First-principles data

Compound; Symmetry; System; experiment; Functional; Remark; Formation energy from the elements [eV per atom]
TaIrS4; Pmn2_1; -; -; PBE+D3(BJ); -; -0.9
Li2CdSiO4; Pmm2; -; -; DFT-PBEsol; -; -2.0
SrGaAl; P-6m2; -; -; PW91; doubtful: it includes the strain energy of another functional's geometry; -0.4
Sr6AlInN6; P-6; -; -; DFT-PBEsol; -; -0.7
Ge4TeSe3; R3m; -; -; DFT-r2SCAN; doubtful: it relaxed to a cell whose proportions differ from the given one's by over 8%; -0.1
Mn2Co21B6; Fm-3m; -; -; MACE-MPA-0 (machine-learned potential); -; -0.2
Nb3B2; P4/mbm; -; -; DFT (LDA); doubtful: it includes the strain energy of another functional's geometry; -0.7
In2Y3Al3N8; Pm; -; -; DFT-PBEsol; doubtful: it includes the strain energy of another functional's geometry; -1.0
cubic Ag2O; Pn-3m; -; formation enthalpy = -31.05 kJ/mol (298.15 K); DFT (LDA); doubtful: it includes the strain energy of another functional's geometry; -0.1
HfTiO4 (hafnium titanate); C2/m; -; HfTiO4 (orthorhombic alpha-PbO2 type, disordered, Pbcn): formation enthalpy = -2034 kJ/mol (powder, 298 K, oxide-melt solution calorimetry with tabulated oxide enthalpies); DFT-PBEsol; -; -3.3
WCo2Ni2Si7; R3m; -; -; DFT-PBEsol; -; -0.4
ScGaO3; R-3; -; -; r2SCAN+rVV10; -; -3.0
trirutile-type MgBi2O6; -; -; -; DFT-r2SCAN; -; -1.4
K5Ba2Sb3; I4/mmm; -; -; DFT (LDA); -; -0.7
Y3InP3N; P4/mmm; -; -; SCAN; doubtful: it includes the strain energy of another functional's geometry; -1.1
Ni3Sn4; C2/m; -; formation enthalpy = -168 kJ/mol (solution calorimetry in liquid tin); PW91; doubtful: it includes the strain energy of another functional's geometry; -0.1
GaAlSe3; R32; -; -; DFT (LDA); -; -0.6
In8SbPAs6; Cm; -; -; PET-MAD-S 1.6 (machine-learned potential); -; -0.3
BeGeAsP; Pm; -; -; DFT-PBE; -; -0.2
RbBa3; P6_3/mmc; -; -; PET-MAD-S 1.6 (machine-learned potential); -; 0.1
RbW2O6; Fd-3m; -; -; DFT-PBE; -; -2.2
PdNiGe; P3m1; -; -; DFT-PBE; -; -0.3
Hg3AsSe3SI; P6_3mc; free-standing 2D crystal, 1 layer; -; PET-OMat-S+D3(BJ) (machine-learned potential); -; -0.1
LaRhGe3; I4mm; -; -; DFT-r2SCAN; -; -0.8
Al4P3As; Cm; -; -; PET-MAD-S 1.6 (machine-learned potential); -; -0.7
G-phase MnAl12; -; -; -; MACE-MPA-0 (machine-learned potential); -; -0.1
CdZn3O4; Amm2; -; -; DFT-PBE; doubtful: it includes the strain energy of another functional's geometry; -1.3
Li3PSe4 (lithium tetraselenophosphate); I-42m; -; -; PET-OMat-S+D3(BJ) (machine-learned potential); -; -0.8
ZrPbH3; Cmcm; -; -; DFT-PBEsol; doubtful: it includes the strain energy of another functional's geometry; -0.2
Sc2AlInN4; P2/m; -; -; MACE-MPA-0 (machine-learned potential); -; -1.1
CsNbWO6; Imma; -; -; DFT-PBE; doubtful: it includes the strain energy of another functional's geometry; -2.5
Ga6AsSb5; Cm; -; -; LAK; doubtful: it includes the strain energy of another functional's geometry; -0.3